Calculated properties

Compound & Symmetry & Case & Theory & Remark & net magnetization [Bohr magnetons per atom] & experimental value \\
\hline
Co$_{3}$Ni & R$\bar{3}$m & -1.5% biaxial strain in the (0001) plane & GGA-PBEsol & - & 1.4 & - \\
Ba$_{2}$MnVO$_{6}$ & Fm$\bar{3}$m & at 10 GPa & GGA-PBEsol & - & 0.2 & - \\
Mn$_{6}$S$_{3}$SeTe$_{2}$ & Cm & - & HSE & - & 2.5 & - \\
CuPbF$_{6}$ & R$\bar{3}$ & - & N12 & - & 0.1 & - \\
Co$_{2}$Ni$_{2}$AlSn & Pmc2$_{1}$ & on the lattice of Co2Ni2SnSi & GGA-PBEsol & - & 0.3 & - \\
CrRh$_{4}$NiAl$_{2}$ & P4/mmm & - & TASK & - & 0.6 & - \\
BaFeO$_{2}$H & P4/mmm & spins up-up-down & GGA-PBEsol & - & 0.2 & - \\
Ca$_{2}$MnCrF$_{10}$ & P$\bar{1}$ & at 6 GPa & HSE & - & 0.5 & - \\
NpRh2Ge2 & I4/mmm & +1.5% biaxial strain in the (110) plane, other dimensions held & GGA-PBEsol & - & 0.8 & - \\
Ca$_{3}$NiMnO$_{6}$ & R$\bar{3}$c & -1.2% biaxial strain in the (11-20) plane & r²SCAN & not the ground state & 0.5 & - \\
Ba$_{3}$CaTi$_{4}$O$_{10}$ & I4/mmm & - & r²SCAN & - & 0.1 & - \\
Mo$_{2}$V$_{2}$STe$_{7}$ & P3m1 & -0.5% uniaxial strain along [0001] & r2SCAN+D3(BJ) & - & 0.2 & - \\
RuNb$_{3}$CrN$_{5}$ & Imm2 & - & SCAN+rVV10 & - & 0.3 & - \\
Fe$_{3}$Sn$_{2}$ & R$\bar{3}$m & - & r²SCAN & - & 1.4 & net moment 1.18 μB/atom (roughly, at 5 K) \\
ScTiMn$_{4}$ & F$\bar{4}$3m & spins parallel & GGA-PBEsol & - & 0.3 & - \\
Zn5MnPt6 & Immm & - & HSE12 & not the ground state & 0.4 & - \\